Simulation summary

GST124 (space group R3m)
functional: LDA
volume: 30.1 Å³/atom

Zr3Al3C5 (space group P63/mmc)
functional: r²SCAN
volume: 12.2 Å³/atom

ClISr (space group F4̄3m)
functional: GW (G0W0@PBE)
computed band gap: 6.32 eV

MgO₂Zn (space group R3̄m)
functional: LAK
remark: doubtful: it includes the strain energy of another functional's geometry
formation energy: -2.33 eV/atom

β-silicon nitride (space group P6₃/m), +3.6% uniaxial deformation along [11̄00]
functional: PBE
remark: without LO-TO splitting
highest zone-center phonon: 1009 cm-1
measured: unstrained Si3N4 (beta, P63/m): highest zone-centre phonon 1045 cm⁻¹ (ceramic, 300 K, micro-Raman)

Ge₃Si₃Sn₂ (space group Cm)
functional: r²SCAN
remark: doubtful: so small a gap may close between the k-points
computed band gap: 0.08 eV

Co₃Fe₅Pt₂ (space group R3̄m)
functional: PBE
magnetic moment: 2.09 μB/atom

cubic titanium carbide, +3% equibiaxial strain in (111), other strain components zero
functional: PBE
remark: without LO-TO splitting
highest zone-center phonon: 460 cm-1

Ge5SiN8 (space group I-4), +1.2% biaxial strain in the (001) plane
functional: PBE0@PBE
computed band gap: 4.29 eV

CoMgTe₄ (space group P2₁/c)
functional: PBEsol
computed band gap: 0.00 eV

Mo₃S₇TeW (space group P3m1)
functional: LDA
remark: doubtful
electron effective mass: 0.69 m_e

YGaAlN3 (space group Imm2), +2.4% biaxial strain in the (001) plane
functional: PBEsol
energy relative to the unstrained cell: 16.15 meV/atom
mean in-plane stress, positive in tension: 9.740 GPa

NaCo4BiO7 (space group Cmc21)
functional: PBE+U
computed gap between filled and empty bands at the mesh's k-points, which can be wider than the band gap (0 if under 0.1 eV): 0.00 eV

Ge₃Pt₄Si (space group Pm)
functional: WC
density of states within about 0.2 eV of the Fermi level: 0.252 states/eV per atom

tungsten disulfide (space group Pnma)
functional: r²SCAN
remark: doubtful: it includes the strain energy of another functional's geometry
energy relative to the P42/mnm structure: 143.1 meV/atom

Al₃As₅Ga₂ (space group I4̄m2), biaxially strained by +1.6% in the (001) plane
functional: PBE
hole mass (harmonic mean over directions): 0.146 m_e
energy relative to the unstrained cell: 3.779 meV/atom
mean in-plane stress, positive in tension: 1.615 GPa